r2SCAN run on KSbO3 (space group Pm-3m) finished: net magnetization = 0.00 Bohr magnetons per atom
r2SCAN run on ReCoO4Br (space group #186) finished: ΔHf = -1.41 eV/atom
r2SCAN+rVV10 run on SnAs2S (space group #31) finished: volume = 24.0 Å3/atom
r2SCAN+rVV10 run on CuGa (space group Pm-3m) finished: net magnetization = 0.00 Bohr magnetons per atom
r2SCAN run on intermetallic CsAg (space group #225) finished: ΔHf = 0.17 eV/atom
r2SCAN0 run on barium magnesium fluoride Ba2MgF6 (space group #164) finished: ΔHf = -4.16 eV/atom
PBE run on intermetallic TaPt3 (space group #194) finished: ΔHf = -0.70 eV/atom
r2SCAN run on Na3NiO4 (space group Pmn21) finished: crystal density = 2.67 g cm⁻³, energy of cohesion = 3.54 eV/atom
r2SCAN+U run on cesium cobalt oxide CsCoO2 (space group #216) finished: net magnetization = 0.25 Bohr magnetons per atom
a Pourbaix diagram (r2SCAN, with tabulated energies of ions and oxides) run on orthorhombic SrPbO3 (space group Pnma) finished: max. dissolved or volatilized atom fraction (O and H not counted, pH 1, E = −0.7 to 0.7 V) = 100 %, volume ratio of oxygen-containing solid products to the parent phase at its least stable potential between −0.7 and 0.7 V at pH 1 = 0.0, worst-case Pourbaix instability (pH = 1, E = −0.7 to 0.7 V) = 1.47 eV/atom
r2SCAN run on cobalt rhodium fluoride CoRhF6 (space group #148) finished: ΔHf = -1.99 eV/atom
r2SCAN+U run on Cs2NiF4 (space group P4/mmm) finished: maximum atomic magnetic moment μ_max = 1.74 μB, Js = 0.00 T, min(E_non-FM) − EFM = -42 meV per magnetic atom
r2SCAN+U run on Nb2Mo3O14 (space group Cm) finished: ΔHf = -2.28 eV/atom
r2SCANh run on CaCdHf2O6 (space group Pmn21) finished: computed smallest direct gap = 4.82 eV, bandgap calculated with spin–orbit coupling (SOC) = 4.79 eV, crystal density = 8.04 g cm⁻³, formation energy with respect to competing phases = 10 meV per atom
r2SCAN run on PbCu2O4 (space group I41/a) finished: volume = 10.9 Å3/atom
r2SCAN+D4 run on AsO2Cl3 (space group #7) finished: crystal density = 2.37 g cm⁻³, formation energy with respect to competing phases = 164 meV per atom
r2SCAN+U run on cadmium cobalt fluoride CdCoF6 (space group #148) finished: volume = 12.5 Å3/atom
r2SCAN+rVV10 run on CaNiO6H6 (space group #146) finished: volume = 8.2 Å3/atom
r2SCAN0 run on thortveitite (Sc2Si2O7) (space group #12) finished: volume = 11.3 Å3/atom [expt.: volume = 11.47 Å³/atom (diffraction)]
the learned potential PET-MAD (on structures that it relaxed and DFT didn't) run on TcBe2 (space group P63/mmc), ion: Be, by: vacancy finished: activation energy for Be vacancy hopping (machine-learned force field) = 1.09 eV, 3D percolation barrier for beryllium vacancy hopping, computed with a machine-learning force field (MLFF) = 1.09 eV
r2SCAN run on YTh3As4 (space group Pm-3m) finished: ΔHf = -1.65 eV/atom
PBEsol run on protactinium cobalt silicide PaCo2Si2 (space group #139) finished: f → unoccupied band transition energy within Hubbard-I = 0.8 eV
r2SCAN run on TiCaSi2O6 (space group #15) finished: ΔHf = -3.03 eV/atom
r2SCAN run on platinum aluminum silicide PtAlSi (space group #216) finished: shear modulus G = 43 GPa, modulus of elasticity = 119 GPa
HSE06 run on Ca3Lu2Hf3O12 (space group P1) finished: computed smallest direct gap = 6.09 eV
PBE0 run on K2NiF4-type HfSr2O4 finished: computed smallest direct gap = 6.19 eV, crystal density = 6.51 g cm⁻³, formation energy with respect to competing phases = 25 meV per atom
r2SCAN run on lithium rhodium boride Li3Rh4B4 (space group #2) finished: net magnetization = 0.00 Bohr magnetons per atom
PBE run on intermetallic TiMn2 (space group #194) finished: ΔHf = -0.26 eV/atom [expt.: formation enthalpy = -87 kJ/mol, or -0.3 eV per atom (give or take 0.023, at 298 K, by drop calorimetry)]
r2SCAN run on rubidium molybdenum fluoride Rb2MoF5 (space group #123) finished: computed smallest direct gap = 2.72 eV
HSE06 run on copper chloride CuCl (space group #88) finished: computed smallest direct gap = 3.28 eV [expt.: CuCl (γ, F-43m): band gap = 3.39 eV]
r2SCAN run on potassium sodium copper arsenide KNaCuAs (space group #38) finished: net magnetization = 0.00 Bohr magnetons per atom
r2SCAN+rVV10 run on potassium mercury telluride K2HgTe2 (space group #72) finished: ΔHf = -0.88 eV/atom